DFT results

With PBE, we obtain for LaBiTi2O6 in R32 a volume of 12.4 Å³ per atom.
With PBEsol, we obtain for orthorhombic TiTa3Mo4 in #35 a volume of 16.2 Å³ per atom.
With SevenNet-0 (machine-learned potential), we obtain for GaAlAsSb in P3m1 a volume of 26.7 Å³ per atom.
Calculations on rhombohedral Ba6In5N in #167 (-3.6% isotropic strain within the (11-20) plane) with PET-OMat-S (machine-learned potential) yield a volume of 35.7 Å³ per atom. In experiments on unstrained Ba6In5N (R-3c), the volume is 35.98 Å³/atom (293 K, diffraction).
With MACE-MPA-0 (machine-learned potential), we obtain for tetragonal Ca3Ru2O7 in #139 a volume of 12.6 Å³ per atom.
With PBEsol, we obtain for tetragonal ZrCoNiSi2 in #119 a volume of 13.3 Å³ per atom.
Calculations on tetragonal W7Ru in #115 with PBEsol yield a volume of 15.7 Å³ per atom.
Calculations on tetragonal Mn3Co3GaGe in #99 with SevenNet-l3i5 (machine-learned potential) (remark: doubtful: it relaxed to a cell whose proportions differ from the given one's by over 8%) yield a volume of 11.6 Å³ per atom.
With PBEsol, we obtain for trigonal Sn4C3Ge in #156 (+1.5% isotropic strain within the (11-20) plane) a volume of 18.8 Å³ per atom.
Calculations on β-In2Se3 with PBE+D3(BJ) yield a volume of 24.8 Å³ per atom. Experimentally, it has a volume of 27.85 Å³/atom (diffraction).
With PBEsol, we obtain for tetragonal ZrGa3 in #139 a volume of 16.9 Å³ per atom. When ZrGa3 (I4/mmm) is measured, the volume is 17.21 Å³/atom (diffraction).
Calculations on trigonal ordered PtSe1.5Te0.5 in #164 (-1% isotropic strain within the (0001) plane) with PBE+D3(BJ) yield a volume of 20.6 Å³ per atom.
With r2SCAN+D3(BJ), we obtain for monoclinic WPtTe4 in #8 (at 3 GPa) a volume of 24.6 Å³ per atom.
Calculations on trigonal Nb2C in #164 with PET-OMAD-S (machine-learned potential) yield a volume of 13.8 Å³ per atom.
With r2SCAN, we obtain for orthorhombic Pb3ZnTe4 in #65 a volume of 32.0 Å³ per atom.
Calculations on Au in Fm-3m with LAK yield a volume of 19.2 Å³ per atom. Experiment gives it a volume of 16.96 Å³/atom (diffraction).
Calculations on tetragonal LaLuAl2O6 in #121 (+2% isotropic strain within the (001) plane) with PBEsol yield a volume of 10.5 Å³ per atom.
Calculations on rhombohedral HfTaC2 in #160 with PBE yield a volume of 15.1 Å³ per atom.
With LDA, we obtain for trigonal ordered Sn0.25Si0.75 in #156 a volume of 22.8 Å³ per atom.
With r2SCAN, we obtain for monoclinic Hf3TiNb2N6 in #12 (uniaxial strain ∥ [001]: +1.5%) a volume of 11.1 Å³ per atom.
Calculations on trigonal ordered NbSe1.5Te0.5 in #156 (+2% isotropic strain within the (0001) plane) with PBE+D3(BJ) yield a volume of 22.3 Å³ per atom.
Calculations on orthorhombic CoCu in #65 with PBEsol yield a volume of 10.9 Å³ per atom.
With PBE+D3(BJ), we obtain for Ge3SiC4 in P3m1 a volume of 16.0 Å³ per atom.
With PET-MAD-S 1.6 (machine-learned potential), we obtain for cubic AlF3 (-1% isotropic strain within the (001) plane) a volume of 11.4 Å³ per atom. When unstrained AlF3 (R-3c) is measured, the volume is 10.90 Å³/atom (diffraction).